compound  symmetry  case  lab value  functional  remark  volume [Å³ per atom]
monoclinic cesium strontium chloride  Cm  -  -  MACE-MPA-0 (machine-learned potential)  doubtful  38
cubic Ti6Co16Ge7  Fm-3m  -  -  DFT-PBE  -  12
trigonal Al4As3P  P3m1  -  -  AM05  -  22
tetragonal SnHfO2S  P4/mmm  at 2 GPa  -  DFT-PBEsol  -  17
rhombohedral sodium metabismuthate  R3c  -  NaBiO3 (R-3): volume = 14.30 Å³/atom (diffraction)  DFT (LDA)  -  13
trigonal Co3Al  P-3m1  -2% uniaxial strain along [11-20]  -  MACE-MPA-0 (machine-learned potential)  -  12
defect chalcopyrite HgAl2Te4  -  -  -  PET-OMAD-S (machine-learned potential)  -  32
LuDyFe4  F-43m  +1.2% biaxial strain in the (001) plane  -  DFT-PBEsol  -  15
CdIn2Ge2  I41/amd  -  -  DFT-PBE  -  26
orthorhombic Ga3P2As  Imm2  -1.2% uniaxial strain along [001]  -  DFT-PBE  -  22
fluorite-type MgF2  Fm-3m  -  MgF2 (P42/mnm): volume = 10.73 Å³/atom (diffraction)  DFT (LDA)  -  9
orthorhombic HgZn4Se4Te  Imm2  +2.4% biaxial strain in the (001) plane  -  PET-OMAD-S (machine-learned potential)  -  25
trigonal C5Si3  P3m1  -  -  GFN1-xTB (tight binding)  doubtful: it relaxed to a cell whose proportions differ from the given one's by over 8%  10
AgCd  Pm-3m  -  volume = 18.46 Å³/atom (diffraction)  PET-OMat-S (machine-learned potential)  -  20
gray tin (elemental tin)  -  -  volume = 34.19 Å³/atom (diffraction)  DFT-PBE  -  37
orthorhombic W5Ge3Si7  Fmm2  +1.5% biaxial strain in the (001) plane  -  MACE-MPA-0 (machine-learned potential)  -  14
rhombohedral Na2NbBiO6  R3  -  -  MACE-MPA-0 (machine-learned potential)  -  14
zinc-blende ZnTe  -  +3% biaxial strain in the (001) plane  unstrained ZnTe (F-43m): volume = 28.22 Å³/atom (diffraction)  MACE-MPA-0 (machine-learned potential)  -  31
hexagonal FeTaS4  P-6m2  -  -  PBE+D3(BJ)  -  17
orthorhombic RuWO5  Amm2  +0.75% biaxial strain in the (010) plane  -  DFT-r2SCAN  -  13
hexagonal Pt2NiCu  P-6m2  -  -  SevenNet-0 (machine-learned potential)  -  14
tetragonal calcium wolframate  I41/a  -  volume = 13.04 Å³/atom (298 K, diffraction)  DFT-r2SCAN  -  13
tetragonal Ba3ZrTi2O9  P4mm  +1.5% biaxial strain in the (001) plane  -  DFT-PBEsol  -  14
monoclinic C2SiN4  Cc  -  -  DFT-PBE  -  8